In the lab, ZnS (F-43m) shows a thermal conductivity of 18.6 W/(m K) (polycrystal, 99.99% dense, 300 K, steady-state longitudinal heat flow). HSE06 gives cubic zinc sulfide (temperature: 300, grain: 20) a phonon thermal conductivity in the direction of highest conductivity at 300 K from HSE06 Boltzmann transport calculations of 35.35 W/m-K, an average isotopically pure lattice thermal conductivity at 300 K (BTE, HSE06) of 39.47 W/m-K, a 4-phonon scattering normalised by total scattering for heat-transporting modes at 300 K (phonon Boltzmann equation, HSE06 hybrid DFT) of 17.7 %, a Λ50 at 300 K (phonon BTE, HSE06) of 305.6 nm, a lattice contribution to the a-axis thermal conductivity at 300 K (HSE06 + BTE) of 35.35 W/m-K and a HSE06-BTE κl ∥ b at 300 K of 35.35 W/m-K. HSE06 gives Cd4HgTe5 in No. 82 (temperature: 300) a phonon thermal conductivity in the direction of highest conductivity at 300 K from HSE06 Boltzmann transport calculations of 2.47 W/m-K, an average isotopically pure lattice thermal conductivity at 300 K (BTE, HSE06) of 2.46 W/m-K, a 4-phonon scattering normalised by total scattering for heat-transporting modes at 300 K (phonon Boltzmann equation, HSE06 hybrid DFT) of 22.3 %, a Λ50 at 300 K (phonon BTE, HSE06) of 156.5 nm, a lattice contribution to the a-axis thermal conductivity at 300 K (HSE06 + BTE) of 2.47 W/m-K and a HSE06-BTE κl ∥ b at 300 K of 2.47 W/m-K. HSE06 predicts that marcasite-type RuSb2 in Pnnm has a phonon thermal conductivity in the direction of highest conductivity at 300 K from HSE06 Boltzmann transport calculations of 30.46 W/m-K. HSE06 gives Al2Ge2O7 in No. 15 (temperature: 300) a phonon thermal conductivity in the direction of highest conductivity at 300 K from HSE06 Boltzmann transport calculations of 13.09 W/m-K, an average isotopically pure lattice thermal conductivity at 300 K (BTE, HSE06) of 12.88 W/m-K, a 4-phonon scattering normalised by total scattering for heat-transporting modes at 300 K (phonon Boltzmann equation, HSE06 hybrid DFT) of 9.6 %, a Λ50 at 300 K (phonon BTE, HSE06) of 115.0 nm, a lattice contribution to the a-axis thermal conductivity at 300 K (HSE06 + BTE) of 12.70 W/m-K and a HSE06-BTE κl ∥ b at 300 K of 12.90 W/m-K.